Calculated properties

## Pb5S4Te (Immm)
r2SCAN+rVV10+SOC results
remark: doubtful: it includes the strain energy of another functional's geometry
formation energy per atom: -0.5 eV/atom

## Ti4GaS8 (F-43m), (001) surface, 4.9 Å film
PBEsol results
electron work function: 4.8 eV

## TaTiNi10 (C2/m)
PBEsol results
density of states N(E) averaged over approximately E_F ± 0.4 eV: 1.022 states/eV per atom
polycrystalline shear modulus in the Voigt-Reuss-Hill approximation: 97.48 GPa
Hill-averaged Young's modulus: 256.1 GPa
largest normal-mode wavenumber at the simulation cell's Brillouin-zone center: 286.5 cm⁻¹
E_mix (ref. TaNi5 and TiNi5, both Cmmm): -0.933 meV atom⁻¹
Poisson's ratio (Voigt–Reuss–Hill average): 0.313

## CdZn6S7 (R3m), Se substituting for S (site 4 of 7), 1 in 21
r2SCAN results
substitutional energy: 0.3 eV

## Cu5GePd6 (Immm), neutral Pd antisite on the Cu site (next to 6 Cu and 8 Pd), 24-atom host supercell
r2SCAN results
remark: doubtful: the result may have an error that comes from the set-up or the analysis
mean radial shift ⟨Δr⟩ of the defect's first neighbours (negative if inward): 0.020 Å

## Al2Ba3Ge2 (Immm)
r2SCAN results
density of states N(E) averaged over approximately E_F ± 0.2 eV: 0.369 states/eV per atom

## As3Ga7InP5 (Pm), neutral As antisite on the P site (site 3 of 5), supercell size: 32 atoms, reference: pure elements
PBEsol results
formation enthalpy: 0.2 eV

## LiZnCl3, sheet
r2SCAN results
CBM depth below vacuum: 2.8 eV

## Zr3TiC2Sn2 (P3m1), neutral Sn-on-Ti antisite, 32-atom cell, from the pure elements
MACE-MPA-0 (machine-learned potential) results
formation enthalpy: 3.2 eV

## MnV (Pm-3m)
r2SCAN results
a-axis lattice constant: 2.856 Å
ρ_calc: 7.545 g/cm³
average nearest-neighbor distance ⟨d_NN⟩: 2.474 Å
mean Mn–neighbor distance (8 nearest neighbors): 2.474 Å
experimental value: a = 2.904 Å (powder, X-ray Debye-Scherrer)

## Hg2SeTe3Zn2 (P-4m2), Sb atom occupying a Zn lattice site, 1-in-8 replacement
PBEsol results
remark: doubtful
substitutional energy: 1.9 eV

## Ni3Pt4V (I4/mmm), neutral interstitial H, supercell size: 32 atoms, reference: pure elements
PBEsol results
formation enthalpy: 0.1 eV

## LaY2IrO7 (Cmcm)
PBEsol results
density of states N(E) averaged over approximately E_F ± 0.4 eV: 0.376 states/eV per atom
spin polarisation near the Fermi level: -26.54 %
maximum site-projected spin moment: 0.905 μ_B

## Ag4Au3 (Immm)
MACE-MPA-0 (machine-learned potential) results
polycrystalline shear modulus in the Voigt-Reuss-Hill approximation: 26.50 GPa
Hill-averaged Young's modulus: 73.02 GPa
Poisson's ratio (Voigt–Reuss–Hill average): 0.378
polycrystalline longitudinal elastic wave velocity v_l: 3.163 km/s
transverse wave speed c_T in a polycrystalline solid: 1.401 km/s
Debye temperature (elastic): 179.8 K

## ClI2Ti (Ama2)
r2SCAN results
remark: doubtful: the cell's symmetry or starting geometry may have kept it from a lower structure
density of states N(E) averaged over approximately E_F ± 0.4 eV: 0.463 states/eV per atom
spin polarisation near the Fermi level: 93.39 %
maximum site-projected spin moment: 0.886 μ_B

## Ga3Al4P6As (R3m), Pb substituting for Ga (next to 4 P), 1 in 9
PBEsol results
remark: doubtful
total spin moment per cell: 0.250 μ_B
maximum site-projected spin moment: 0.030 μ_B

## Zr2AuAl2 (C2/m), Ga substituting for Au, 1 in 6
r2SCAN results
substitutional energy: 0.2 eV

## Ag4Zn3 (Cmmm), neutral Ag vacancy (15-fold site), 28-atom host supercell
HSE06 results
density of states N(E) averaged over approximately E_F ± 0.4 eV: 0.282 states/eV per atom

## Sr2MgAl7 (P-4m2), Ge substituting for Al (site 3 of 5), 1 in 28
r2SCAN+rVV10 results
density of states N(E) averaged over approximately E_F ± 0.4 eV: 0.242 states/eV per atom

## CGe3Mo5 (P6_3/mcm), N atom occupying a C lattice site, 1-in-4 replacement
PBEsol results
density of states N(E) averaged over approximately E_F ± 0.4 eV: 0.719 states/eV per atom

## AsP (C2/m), sheet, 3-layer-thick film
rVV10 results
E_vac − E_VBM: 4.9 eV

## Fe13Si3 (Pm-3m)
PBEsol results
density of states N(E) averaged over approximately E_F ± 0.4 eV: 0.949 states/eV per atom
spin polarisation near the Fermi level: 17.64 %
maximum site-projected spin moment: 2.446 μ_B

## Mg2Pb3GeSn2Se8 (C2/m)
PET-OMat-S (machine-learned potential) results
transverse wave speed c_T in a polycrystalline solid: 2.030 km/s
Debye temperature (elastic): 225.8 K

## AlC2Ti3 MAX phase, As atom occupying an Al lattice site, 1-in-8 replacement
HSE06 results
density of states N(E) averaged over approximately E_F ± 0.4 eV: 0.231 states/eV per atom

## BSe (Fmm2), sheet, 3-layer-thick film
r2SCAN+D3(BJ) results
calculated lowest direct bandgap: 3.137 eV

## SrSnO3 (Cmcm), (110) surface, 12.2 Å film
PBEsol results
E_vac − E_VBM: 5.0 eV
experimental value: SrSnO3 (Pnma): ionisation energy = 7.923 eV (film, 11 nm, in situ UPS)

## Sn2BiSbSe5 (Cm), (010) surface, 11.7 Å film
r2SCAN results
surface formation energy: 0.1 J m⁻²

## (110) Co2Ni surface (I4/mmm), film 5.2 angstroms in thickness
PBEsol results
net magnetization: 1.5 μB per atom

## Ag3Pd4 (Immm)
SevenNet-l3i5 (machine-learned potential) results
formation energy per atom: -0.1 eV/atom

## CaO2Sr (P4/mmm), P atom occupying an O lattice site (next to 2 Ca and 4 Sr), 1-in-16 replacement
r2SCAN results
total spin moment per cell: 1 μ_B

## CdI4Pb (C2/m), sheet, 1-layer-thick film
rVV10 results
CBM depth below vacuum: 4.1 eV

## (110) CaNRh surface (P4/mmm), film 12.6 angstroms in thickness
BLYP results
density of states N(E) averaged over approximately E_F ± 0.2 eV: 0.408 states/eV per atom